Simulation summary

SnSi2 (space group Fm-3m) was studied in PET-OMAD-S (machine-learned potential), where its volume per atom equals 22.4 A^3/atom.
A sheet of Bi2Se3 was studied in GGA-PBE, where its CBM depth below vacuum equals 5.11 eV.
NiCo2Si6 (space group P-3m1, no. 164) (-3.6% biaxial strain in the (0001) plane) was studied in GFN1-xTB (tight binding), where its volume per atom equals 13.9 A^3/atom.
Within GGA-PBE, aluminium vanadate (space group P63mc, no. 186) is found to have a calculated smallest direct gap of 3.323 eV.
NbMoCo6 (space group P-6m2) was studied in SevenNet-0 (machine-learned potential), where its Voigt–Reuss–Hill shear modulus equals 52.18 GPa, its polycrystalline Young's modulus (Hill) equals 145.8 GPa, its C11 equals 316.9 GPa, its C12 equals 235.9 GPa, its C13 equals 176.1 GPa and its C33 equals 315.7 GPa.
Within GGA-PBE, TlFeCo2 (space group Fm-3m, no. 225) (remark: doubtful: it includes the strain energy of another functional's geometry) is found to have an E_f of 0.38 eV/atom.
Within PBE+U, Ti2ZnCuO6 (space group R3, no. 146) is found to have a degree of spin polarisation around E_F of -100 %.
HfSrCO (space group R3m, no. 160) (-2.4% biaxial strain in the (0001) plane, other dimensions held) was studied in GGA-PBE, where its strain energy E_s equals 18.93 meV/atom and its ⟨σ_∥⟩ (tension positive) equals -8.602 GPa.
VNbTe4 (space group P-6m2) was studied in PBE+D3(BJ), where its electronic DOS in a window of about ±0.2 eV centered on the Fermi energy equals 0.707 states/eV per atom, its degree of spin polarisation around E_F equals -15.53 % and its largest local spin magnetic moment μ_spin equals 0.889 μ_B.
zinc-blende scandium phosphide was studied in GGA-PBE, where its ρ_calc equals 2.425 g cm⁻³, its mean nearest-neighbour distance equals 2.566 Å, its a-axis length equals 5.925 Å and its mean distance between the phosphorus site and the 4 closest atoms equals 2.566 Å. Measurements on ScP (Fm-3m) find a density of 3.364 g/cm³ (X-ray).
Within MACE-MPA-0 (machine-learned potential), cubic barium sulfate is found to have a Voigt–Reuss–Hill shear modulus of 16.73 GPa, a polycrystalline Young's modulus (Hill) of 45.04 GPa, a C11 of 60.89 GPa, a C12 of 42.54 GPa and a C44 of 25.00 GPa. Measurements on BaSO4 (Pnma) find a shear modulus of 22.8 GPa (295 K, Voigt-Reuss-Hill average of measured elastic constants). Measurements on BaSO4 (barite, Pnma) find a Young's modulus of 57.8 GPa (polycrystal, natural massive barite).
TiFe3K2F12 (space group C2/m, no. 12) was studied in r²SCAN, where its largest local spin magnetic moment μ_spin equals 3.750 μ_B.
Within GGA-PBE, Cu2ClBr (space group P3m1, no. 156) (-0.8% biaxial strain in the (0001) plane) is found to have an a-axis length of 3.912 Å, a unit-cell edge length c of 19.67 Å, a ρ_calc of 4.634 g cm⁻³, a mean nearest-neighbour distance of 2.383 Å, a minimum distance from Cu to its nearest neighbors of 2.320 Å and a longest center-to-vertex distance in the Cu coordination polyhedron of 2.482 Å.
Within GGA-PBEsol, Cu3Ni (space group Cmmm, no. 65) (+1.2% biaxial strain in the (100) plane) is found to have a volume per atom of 11.2 A^3/atom.
Within MACE-MPA-0 (machine-learned potential), TaNbO4 (space group P21/c) is found to have a frequency of the lowest Γ-point optical mode (negative values denote imaginary frequencies) of -124.6 1/cm.
CdFe2O4 (space group I41/amd) was studied in MACE-MPA-0 (machine-learned potential) (remark: doubtful; without LO-TO splitting), where its highest Γ-point phonon frequency equals 606 1/cm. Experimentally, CdFe2O4 (Fd-3m) has a highest zone-centre phonon of 644 cm⁻¹ (powder, Raman).
Sn2S3Se (space group P3m1, no. 156) (at 1 GPa) was studied in PBE+D3(BJ), where its (V − V_0)/V_0 equals -3.111 %.
calcite-type ferric borate (spins alternating (0001) planes) was studied in HSE03, where its total magnetic moment per atom equals 0.00 Bohr magnetons per atom.
Within PET-MAD-S 1.6 (machine-learned potential), NaY2ScS4 (space group C2/m) (+1.5% uniaxial strain along [010]) is found to have a strain energy E_s of 1.266 meV/atom and a uniaxial tensile stress (negative in compression) of 1.284 GPa.
SnCdMgGeO6 (space group R3, no. 146) (-3% biaxial strain in the (0001) plane) was studied in GGA-PBEsol, where its volume per atom equals 10.6 A^3/atom.
ZnCaCd2Mg2Se6 (space group Cm, no. 8) was studied in GGA-PBEsol, where its bulk modulus B_0 equals 47 GPa.
Within GGA-PBE, a 2D slab of germanium monoselenide (+1.5% biaxial strain in its plane) is found to have a frequency of the lowest Γ-point optical mode (negative values denote imaginary frequencies) of 68.02 1/cm.
Within HSE06@PBE, Ta2YLaO8 (space group C2, no. 5) is found to have a calculated smallest direct gap of 5.998 eV.
ZrTi2PbO6 (space group P4/mmm, no. 123) was studied in GGA-PBE, where its E_f equals -2.35 eV/atom.